{"compound": "ScInN2", "space_group": "Pna2_1", "method": "B3LYP", "computed Eg (direct) [eV]": 3.754}
{"compound": "CdZn4Se5", "space_group": "I-4m2", "experiment": "Cd0.2Zn0.8Se (alloy, zincblende, F-43m): band gap 2.37 eV (film, 300 K, spectroscopic ellipsometry)", "method": "HSEsol", "computed Eg (direct) [eV]": 1.873}
{"compound": "SnCO4", "space_group": "I-4", "system": "(001) biaxial strain, ε = +1.2%", "method": "PBE0@PBE", "computed Eg (direct) [eV]": 5.589}
{"compound": "2H-WSe2", "space_group": "P63/mmc", "experiment": "smallest direct gap 1.62 eV (spectroscopic ellipsometry)", "method": "LDA", "computed Eg (direct) [eV]": 1.545}
{"compound": "zinc-blende cadmium(II) telluride", "system": "(001) plane strained biaxially by -3%, remaining dimensions unchanged", "experiment": "unstrained CdTe (zincblende, F-43m): band gap 1.49 eV (298 K, direct)", "method": "r²SCAN", "computed Eg (direct) [eV]": 1.336}
{"compound": "W3S5Se", "system": "sheet, +2.25% uniaxial strain along a shortest lattice vector", "method": "GFN1-xTB (tight binding)", "computed Eg (direct) [eV]": 1.992}
{"compound": "BiScO3 (bismuth scandium oxide)", "space_group": "R3c", "system": "at 5 GPa", "method": "HSEsol", "computed Eg (direct) [eV]": 4.247}
{"compound": "Ge3Si5", "space_group": "Cm", "system": "[100] axis strained uniaxially by +3%", "method": "GW (G0W0 from PBE)", "computed Eg (direct) [eV]": 1.201}
{"compound": "In2SeS", "space_group": "R3m", "system": "+1.5% uniaxial strain along [0001]", "method": "GW (G0W0 from PBE)", "computed Eg (direct) [eV]": 1.282}
{"compound": "BaPbZr2O6", "space_group": "Amm2", "method": "WC", "computed Eg (direct) [eV]": 3.245}
{"compound": "LaSc2SbO6", "space_group": "R32", "method": "HSE", "computed Eg (direct) [eV]": 1.952}
{"compound": "HfZrTi2S8", "space_group": "Cmm2", "method": "HSE", "remark": "doubtful: the step to a band edge, which was taken from another method's bands, may not hold here", "computed Eg (direct) [eV]": 0.804}
{"compound": "3C-SiC", "space_group": "F-43m", "experiment": "smallest direct gap 5.8 eV (3C, X5v-X1c critical point transition, assigned with band calculation, reflectivity)", "method": "PBE+D4", "computed Eg (direct) [eV]": 4.593}
{"compound": "Cs6CdZnBr10", "space_group": "I-42m", "method": "GGA-PBE", "computed Eg (direct) [eV]": 3.270}
{"compound": "Ca3Al2N4", "space_group": "C2/c", "system": "+2% uniaxial deformation along [001], cell otherwise fixed", "method": "HSE06@PBE", "computed Eg (direct) [eV]": 4.010}
{"compound": "K2GaBO4", "space_group": "F-43m", "method": "HSE", "computed Eg (direct) [eV]": 5.186}